rhombohedral Al4AsPSb2 in R3m, rhombohedral, neutral antisite Sb on the Al sublattice (SbAl) (next to 1 As and 3 P), calculated in a cell of 32 atoms by DFT-LDA → net spin moment of the cell 0.000 μB, largest spin moment on one atom 0.000 μB
IrRh3Co4Al8 in P4/mmm by DFT (PBEsol) → magnetic moment 0.0 μB/atom
tetragonal ordered Mg0.8Zn0.2Cu in P4/mmm, tetragonal by r2SCAN meta-GGA → density of states within about 0.4 eV of the Fermi level 0.271 states/eV per atom
monoclinic AlAs2Ga2Sb in Pm, monoclinic, neutral vacant As site (VAs) (site 2 of 4), calculated in a cell of 24 atoms by r2SCAN meta-GGA (remark: doubtful: the moment doesn't fit the electron count, so bands are partly filled on this k-mesh) → net spin moment of the cell 0.851 μB, largest spin moment on one atom 0.067 μB
monoclinic AlGaTe3(010) in Cc, monoclinic, 12.6 Å thin film by DFT (PBEsol) → electron affinity 4.3 eV
orthorhombic MoSi4Ti3 in Pmmm, orthorhombic, neutral C in an interstitial position (C_i), calculated in a cell of 32 atoms by optPBE-vdW → density of states within about 0.4 eV of the Fermi level 0.611 states/eV per atom
Nb2MoNi in P4/mmm, (110) surface, 4.5 Å film by HISS → work function 4.3 eV
hexagonal SiSrZn(11-20) in P63/mmc, hexagonal, 8.5 Å thin film by r2SCAN meta-GGA → ionization potential 3.6 eV
monoclinic S7SeTa3W in Cm, monoclinic, I atom occupying a S lattice site (IS) (site 6 of 7), 1/21 substitution by r2SCAN+rVV10 → density of states within about 0.4 eV of the Fermi level 0.471 states/eV per atom
tetragonal BGa2Ru2Y in P4/mmm, tetragonal, Au atom occupying a Ru lattice site (AuRu), 1/8 substitution by DFT (PBEsol) → density of states within about 0.4 eV of the Fermi level 0.407 states/eV per atom
triclinic AsBi2O10PPb2 in P1, triclinic by MACE-MPA-0 (machine-learned potential) → bulk modulus 36 GPa
rhombohedral C4TiVZr2 in R3m, rhombohedral by DFT (PBEsol) (remark: without LO-TO splitting) → highest zone-center phonon 698 cm-1
tetragonal AgB2CuF10 in P4, tetragonal by PBEsol+SOC → density of states within about 0.4 eV of the Fermi level 0.330 states/eV per atom, largest spin moment on one atom 0.706 μB, largest orbital moment on one atom, in size 0.104 μB
Ni4S, thin film exposing the (001) face, about 10 Å thick, with copper in place of the outermost nickel by DFT (PBEsol) → density of states within about 0.2 eV of the Fermi level 0.855 states/eV per atom
RuPt in P4/nmm by DFT (PBEsol) → density of states within about 0.4 eV of the Fermi level 0.902 states/eV per atom
tetragonal Ni3Sc2Y in P4/mmm, tetragonal by DFT (PBEsol) → density of states within about 0.2 eV of the Fermi level 0.674 states/eV per atom, shear modulus (Hill average) 43.46 GPa, Young's modulus (Hill average) 115.1 GPa, elastic constant C11 165.5 GPa, elastic constant C12 77.52 GPa, elastic constant C13 80.02 GPa
hexagonal Rh3V(0001) in P63/mmc, hexagonal, 10.7 Å thin film by r2SCAN meta-GGA → mean distance to the nearest neighbour 2.545 Å, distance between the film's outermost nuclei 8.507 Å, shortest distance between two atoms 2.495 Å
Ti2Ru in Cmcm, (010) surface, 13.2 Å film by r2SCAN meta-GGA → density of states within about 0.2 eV of the Fermi level 1.037 states/eV per atom
orthorhombic PuSb2(110) in Cmce, orthorhombic, 4.3 Å thin film by optPBE-vdW → density of states within about 0.4 eV of the Fermi level 2.147 states/eV per atom, spin polarisation near the Fermi level 90.43 %, largest spin moment on one atom 5.115 μB
tetragonal Al2La4O in I4/mmm, tetragonal by DFT (PBEsol) → density of states within about 0.4 eV of the Fermi level 0.974 states/eV per atom, shear modulus (Hill average) 13.35 GPa, Young's modulus (Hill average) 37.11 GPa, elastic constant C11 112.8 GPa, elastic constant C12 33.73 GPa, elastic constant C13 38.45 GPa
NbS3-I in P-1 by r2SCAN+D3(BJ) → computed widest gap near the Fermi level 0.464 eV, computed gap between filled and empty levels 0.464 eV [expt.: band gap = 1.0 eV (photoconduction edge)]
tetragonal CoFe2Ga in P4/mmm, tetragonal, Sn atom occupying a Ga lattice site (SnGa), 1/8 substitution by PBEsol+DMFT → largest lasting moment of a d shell in the paramagnet 1.874 μB, largest instantaneous moment of a d shell 2.357 μB
B2 RuAl in Pm-3m, As substituting for Ru, 6.25% As by BEEF-vdW → density of states within about 0.4 eV of the Fermi level 0.649 states/eV per atom
La2NiGa6 in Fm-3m, (111) surface, 15.3 Å film by r2SCAN+rVV10 → surface energy 1.4 J/m2
tetragonal NbSe8VY2 in I-4, tetragonal by revTPSS (remark: doubtful: the cell and its end members may not have kept one structure) → energy of mixing from YVSe4 and YNbSe4 in the I41/a structure 2.843 meV/atom
rhombohedral MgSe5Te2Zn6 in R3m, rhombohedral, neutral vacant Se site (VSe) (site 4 of 5), calculated in a cell of 42 atoms by HSE06 hybrid DFT → computed widest gap near the Fermi level 1.393 eV, computed gap between filled and empty levels 1.393 eV
tetragonal AlTa2 in I4/mcm, tetragonal by r2SCAN meta-GGA → formation energy -0.2 eV/atom [expt.: AlTa2 (P42/mnm): formation enthalpy = -34.2 kJ/mol (298 K, Knudsen effusion mass spectrometry)]
orthorhombic Cu2SnTe3(010) in Imm2, orthorhombic, 12.9 Å thin film by WC → surface energy 0.4 J/m2
YScPt4Al2 in P-6m2, neutral Pt vacancy (next to 3 Al, 4 Pt, 3 Sc and 1 Y), 32-atom cell, from the pure elements by DFT (PBEsol) → formation energy 2.5 eV
Ca2CdO3, (001) film, about 10 Å thick ({110} on the underlying cubic axes) by r2SCAN meta-GGA → electron affinity 1.6 eV
MnCl2Br2 in P-1, Nb substituting for Mn, 1 in 6 by rVV10 → net spin moment of the cell 16 μB, largest spin moment on one atom 3.515 μB
YFeIn5 in P4/mmm by HSE06 hybrid DFT → density of states within about 0.4 eV of the Fermi level 0.305 states/eV per atom, largest spin moment on one atom 2.934 μB